DFT results

In3VO6 (R-3) by r2SCAN+DMFT at 600 K, paramagnetic => largest equal-time local moment ⟨m_z²⟩^(1/2) from dynamical mean-field theory (DMFT) 2.13 μB, largest long-lived local moment of the paramagnet along a single axis from dynamical mean-field theory 1.95 μB
ZnV3O8 (Iba2) by PBEsol+DMFT at 600 K, paramagnetic => largest equal-time local moment ⟨m_z²⟩^(1/2) from dynamical mean-field theory (DMFT) 1.61 μB, largest long-lived local moment of the paramagnet along a single axis from dynamical mean-field theory 0.98 μB, E_g (DMFT, paramagnetic) 0.91 eV
SrCu2O3 (Cmmm, #65) by PBEsol+DMFT at 600 K, paramagnetic => largest equal-time local moment ⟨m_z²⟩^(1/2) from dynamical mean-field theory (DMFT) 0.92 μB, largest long-lived local moment of the paramagnet along a single axis from dynamical mean-field theory 0.79 μB
FeSbO2F2 (C2/c, #15) by PBEsol+DMFT at 600 K, paramagnetic => largest equal-time local moment ⟨m_z²⟩^(1/2) from dynamical mean-field theory (DMFT) 4.81 μB, largest long-lived local moment of the paramagnet along a single axis from dynamical mean-field theory 4.80 μB, E_g (DMFT, paramagnetic) 4.33 eV
Sr2NiWO6 (I4/m) by r2SCAN+DMFT at 600 K, paramagnetic => largest equal-time local moment ⟨m_z²⟩^(1/2) from dynamical mean-field theory (DMFT) 1.90 μB, largest long-lived local moment of the paramagnet along a single axis from dynamical mean-field theory 1.86 μB, E_g (DMFT, paramagnetic) 3.4 eV [experiment: band gap = 3.17 eV (powder, diffuse reflectance)]
SrV3O8 (C2/m, #12) by r2SCAN+DMFT at 600 K, paramagnetic => largest equal-time local moment ⟨m_z²⟩^(1/2) from dynamical mean-field theory (DMFT) 1.52 μB, largest long-lived local moment of the paramagnet along a single axis from dynamical mean-field theory 0.97 μB
FeInF6 (R-3, #148) by PBEsol+DMFT at 600 K, paramagnetic => largest equal-time local moment ⟨m_z²⟩^(1/2) from dynamical mean-field theory (DMFT) 4.83 μB, largest long-lived local moment of the paramagnet along a single axis from dynamical mean-field theory 4.81 μB, E_g (DMFT, paramagnetic) 6.54 eV
CrF4 (C2/c) by r2SCAN+DMFT at 600 K, paramagnetic => largest equal-time local moment ⟨m_z²⟩^(1/2) from dynamical mean-field theory (DMFT) 2.21 μB, largest long-lived local moment of the paramagnet along a single axis from dynamical mean-field theory 1.97 μB
CoTi2O5 (Cmcm, #63) by PBEsol+DMFT at 600 K, paramagnetic => largest equal-time local moment ⟨m_z²⟩^(1/2) from dynamical mean-field theory (DMFT) 2.87 μB, largest long-lived local moment of the paramagnet along a single axis from dynamical mean-field theory 2.84 μB, E_g (DMFT, paramagnetic) 2.13 eV
Fe3O2(O2)3 (R-3m, #166) by PBEsol+DMFT at 600 K, paramagnetic => largest equal-time local moment ⟨m_z²⟩^(1/2) from dynamical mean-field theory (DMFT) 4.54 μB, largest long-lived local moment of the paramagnet along a single axis from dynamical mean-field theory 4.48 μB, E_g (DMFT, paramagnetic) 0.0 eV
SrCu3Mn4O12 (Im-3) by PBEsol+DMFT at 600 K, paramagnetic => largest equal-time local moment ⟨m_z²⟩^(1/2) from dynamical mean-field theory (DMFT) 3.14 μB, largest long-lived local moment of the paramagnet along a single axis from dynamical mean-field theory 2.95 μB, E_g (DMFT, paramagnetic) 1.48 eV
Mg3NiO4 (Pm-3m, #221) by r2SCAN+DMFT at 600 K, paramagnetic => largest equal-time local moment ⟨m_z²⟩^(1/2) from dynamical mean-field theory (DMFT) 1.90 μB, largest long-lived local moment of the paramagnet along a single axis from dynamical mean-field theory 1.87 μB, E_g (DMFT, paramagnetic) 5.4 eV
NaV2O4 (Pmmn, #59) by PBEsol+DMFT at 600 K, paramagnetic => largest equal-time local moment ⟨m_z²⟩^(1/2) from dynamical mean-field theory (DMFT) 2.14 μB, largest long-lived local moment of the paramagnet along a single axis from dynamical mean-field theory 1.87 μB, E_g (DMFT, paramagnetic) 0.29 eV
Li2MnO2 (P-3m1, #164) by PBEsol+DMFT at 600 K, paramagnetic => largest equal-time local moment ⟨m_z²⟩^(1/2) from dynamical mean-field theory (DMFT) 4.86 μB, largest long-lived local moment of the paramagnet along a single axis from dynamical mean-field theory 4.85 μB, PM-state E_gap (DMFT) 4.8 eV
Mg3FeO4 (C2/m, #12) by PBEsol+DMFT at 600 K, paramagnetic => largest equal-time local moment ⟨m_z²⟩^(1/2) from dynamical mean-field theory (DMFT) 3.88 μB, largest long-lived local moment of the paramagnet along a single axis from dynamical mean-field theory 3.86 μB, E_g (DMFT, paramagnetic) 3.6 eV
Fe3(SO4)4·2H2O (P2_1/c, #14) by PBEsol+DMFT at 600 K, paramagnetic => largest equal-time local moment ⟨m_z²⟩^(1/2) from dynamical mean-field theory (DMFT) 4.78 μB, largest long-lived local moment of the paramagnet along a single axis from dynamical mean-field theory 4.75 μB
Mn7F16 (R-3, #148) by PBEsol+DMFT at 600 K, paramagnetic => largest equal-time local moment ⟨m_z²⟩^(1/2) from dynamical mean-field theory (DMFT) 4.92 μB, largest long-lived local moment of the paramagnet along a single axis from dynamical mean-field theory 4.91 μB
Cs2Mn3S4 (Ibam, #72) by r2SCAN+DMFT at 600 K, paramagnetic => largest equal-time local moment ⟨m_z²⟩^(1/2) from dynamical mean-field theory (DMFT) 4.74 μB, largest long-lived local moment of the paramagnet along a single axis from dynamical mean-field theory 4.72 μB, E_g (DMFT, paramagnetic) 3.01 eV
Ca2MnF6 (P4_2/mnm, #136) by r2SCAN+DMFT at 600 K, paramagnetic => largest equal-time local moment ⟨m_z²⟩^(1/2) from dynamical mean-field theory (DMFT) 4.93 μB, largest long-lived local moment of the paramagnet along a single axis from dynamical mean-field theory 4.93 μB
Ba5Ru2O10 (P63/mmc) by PBEsol+DMFT at 600 K, paramagnetic => largest equal-time local moment ⟨m_z²⟩^(1/2) from dynamical mean-field theory (DMFT) 2.60 μB, largest long-lived local moment of the paramagnet along a single axis from dynamical mean-field theory 2.26 μB, E_g (DMFT, paramagnetic) 0.68 eV
Mg2RuO4 (P4_122, #91) by r2SCAN+DMFT at 600 K, paramagnetic => largest equal-time local moment ⟨m_z²⟩^(1/2) from dynamical mean-field theory (DMFT) 1.99 μB, largest long-lived local moment of the paramagnet along a single axis from dynamical mean-field theory 1.52 μB, E_g (DMFT, paramagnetic) 0.0 eV
Bi5Ru2O12 (C2/m, #12) by r2SCAN+DMFT at 600 K, paramagnetic => largest equal-time local moment ⟨m_z²⟩^(1/2) from dynamical mean-field theory (DMFT) 2.12 μB, PM-state E_gap (DMFT) 0.0 eV
hollandite-type MnO2 by PBEsol+DMFT at 600 K, paramagnetic => largest equal-time local moment ⟨m_z²⟩^(1/2) from dynamical mean-field theory (DMFT) 3.13 μB, largest long-lived local moment of the paramagnet along a single axis from dynamical mean-field theory 2.93 μB, E_g (DMFT, paramagnetic) 1.98 eV [experiment: band gap = 1.3 eV (α)]
SnV3O9 (Cc, #9) by PBEsol+DMFT at 600 K, paramagnetic => largest equal-time local moment ⟨m_z²⟩^(1/2) from dynamical mean-field theory (DMFT) 1.58 μB, largest long-lived local moment of the paramagnet along a single axis from dynamical mean-field theory 0.83 μB, E_g (DMFT, paramagnetic) 0.58 eV
HfTi2O6 (C2/m, #12) by r2SCAN+DMFT at 600 K, paramagnetic => largest equal-time local moment ⟨m_z²⟩^(1/2) from dynamical mean-field theory (DMFT) 1.14 μB, largest long-lived local moment of the paramagnet along a single axis from dynamical mean-field theory 0.00 μB
NaCrF4 (P21/c) by PBEsol+DMFT at 600 K, paramagnetic => largest equal-time local moment ⟨m_z²⟩^(1/2) from dynamical mean-field theory (DMFT) 3.02 μB, largest long-lived local moment of the paramagnet along a single axis from dynamical mean-field theory 2.94 μB, E_g (DMFT, paramagnetic) 2.8 eV
Cu2Mn3O8 (C2/m, #12) by PBEsol+DMFT at 600 K, paramagnetic => largest equal-time local moment ⟨m_z²⟩^(1/2) from dynamical mean-field theory (DMFT) 3.13 μB, largest long-lived local moment of the paramagnet along a single axis from dynamical mean-field theory 2.94 μB, PM-state E_gap (DMFT) 1.9 eV
layered perovskite Sr2RuO4 (I4/mmm, #139) by r2SCAN+DMFT at 600 K, paramagnetic => largest equal-time local moment ⟨m_z²⟩^(1/2) from dynamical mean-field theory (DMFT) 1.74 μB, largest long-lived local moment of the paramagnet along a single axis from dynamical mean-field theory 0.89 μB, PM-state E_gap (DMFT) 0.0 eV
Y3NiGaS7 (P63) by r2SCAN+DMFT at 600 K, paramagnetic => largest equal-time local moment ⟨m_z²⟩^(1/2) from dynamical mean-field theory (DMFT) 1.81 μB, largest long-lived local moment of the paramagnet along a single axis from dynamical mean-field theory 1.72 μB, E_g (DMFT, paramagnetic) 2.46 eV
Cu5MgO8 (I-4m2, #119) by PBEsol+DMFT at 600 K, paramagnetic => largest equal-time local moment ⟨m_z²⟩^(1/2) from dynamical mean-field theory (DMFT) 1.70 μB, largest long-lived local moment of the paramagnet along a single axis from dynamical mean-field theory 1.61 μB
Co7O2(AsO6)(AsO4) (Imma, #74) by PBEsol+DMFT at 600 K, paramagnetic => largest equal-time local moment ⟨m_z²⟩^(1/2) from dynamical mean-field theory (DMFT) 2.90 μB, largest long-lived local moment of the paramagnet along a single axis from dynamical mean-field theory 2.88 μB, E_g (DMFT, paramagnetic) 2.68 eV
Rb2Ti4O9 (C2/m, #12) by r2SCAN+DMFT at 600 K, paramagnetic => largest equal-time local moment ⟨m_z²⟩^(1/2) from dynamical mean-field theory (DMFT) 1.17 μB, largest long-lived local moment of the paramagnet along a single axis from dynamical mean-field theory 0.04 μB